{"formula": "Pd₄AlGa₃", "sg": "Im-3m, #229", "xc": "LDA", "calculated energy gap [eV]": 0.00}
{"formula": "CsBrF₆", "sg": "R-3m, #166", "case": "(11-20)-plane biaxial strain: +2.25%, cell clamped out of plane", "xc": "LDA", "remark": "without LO-TO splitting", "ω_max(Γ) [cm^-1]": 548, "lab value": "unstrained CsBrF6 (R-3): highest zone-centre phonon = 562 cm⁻¹ (powder, Raman)"}
{"formula": "YAg₃Ge", "sg": "P4mm, #99", "xc": "PET-MAD-S 1.6 (machine-learned potential)", "heat of formation [eV atom⁻¹]": -0.27}
{"formula": "In₂Ge₂Te₇", "sg": "Fd-3m, #227", "xc": "MACE-MPA-0 (machine-learned potential)", "atomic volume [Å^3/atom]": 32.4}
{"formula": "Sc6Si2GeSe3", "sg": "C2/m", "xc": "r²SCAN", "ρ [g/cc]": 4.243, "nearest-neighbor distance averaged over all atoms [Å]": 2.719, "lattice constant a [Å]": 6.680, "unit-cell edge length b [Å]": 11.56, "c-axis length [Å]": 6.813, "conventional-cell β [deg]": 109.1}
{"formula": "SrCa₃Pb₂Sn₂O₁₂", "sg": "P1, #1", "xc": "r²SCAN", "maximum zone-centre vibrational frequency of the computational cell [cm^-1]": 663.6, "mixing energy relative to Sr₂PbSnO₆ and Ca₂PbSnO₆ in the P21/c structure [meV per atom]": 6.464}
{"formula": "LuCuAl", "sg": "P6₃mc, #186", "case": "at the lattice parameters of LuCuSn", "xc": "GGA-PBEsol", "mean density of states in a window of roughly ±0.2 eV centred on E_F [states/eV per atom]": 0.597, "direction-averaged Drude plasma frequency [eV]": 5.530, "ħω_p,ab [eV]": 4.844, "Drude plasma energy ħω_p along the c axis [eV]": 6.696, "(ρλ)_avg over directions [10⁻¹⁶ Ω m²]": 10.68, "bulk resistivity × MFP, basal plane [10⁻¹⁶ Ω m²]": 13.94}
{"formula": "IrAl₅", "sg": "Pmmm, #47", "xc": "r²SCAN", "remark": "without LO-TO splitting", "ω_max(Γ) [cm^-1]": 411}
{"formula": "Ta₄Nb₄NiPd₃", "sg": "I4mm, #107", "xc": "r²SCAN", "mean density of states in a window of roughly ±0.4 eV centred on E_F [states/eV per atom]": 0.757, "mixing energy relative to TaNbPd and TaNbNi in the P4/nmm structure [meV per atom]": 11.56}
{"formula": "BaAu2P4", "sg": "Immm", "case": "on the lattice of BaNi2P4", "xc": "HSE", "calculated energy gap [eV]": 0.00}
{"formula": "MnCoNi₄", "sg": "Pmm2, #25", "xc": "GGA-PBEsol", "atomic volume [Å^3/atom]": 10.6}
{"formula": "Rb₂HfIBr₅", "sg": "I4mm, #107", "xc": "GGA-PBEsol", "direction-averaged hole mass m_h (harmonic mean) [m₀]": 0.832}
{"formula": "Mn₂CoGa", "sg": "F-43m, #216", "case": "(001)-plane biaxial strain: +3.6%, cell clamped out of plane", "xc": "GGA-PBEsol", "remark": "doubtful", "min. optical phonon freq. at Γ (imag. as negative) [cm^-1]": 190.5}
{"formula": "ZnIn₂TiO₆", "sg": "R3, #146", "case": "ε_[0001] = -1.5%, uniaxial", "xc": "vdW-DF-cx", "atomic volume [Å^3/atom]": 11.5}
{"formula": "HfSeH2", "sg": "Pmn21", "xc": "MACE-MPA-0 (machine-learned potential)", "remark": "without LO-TO splitting", "ω_max(Γ) [cm^-1]": 1228}
{"formula": "Ni₅SbTe₂", "sg": "I4/mmm, #139", "xc": "r2SCAN+rVV10", "min. optical phonon freq. at Γ (imag. as negative) [cm^-1]": 69.30}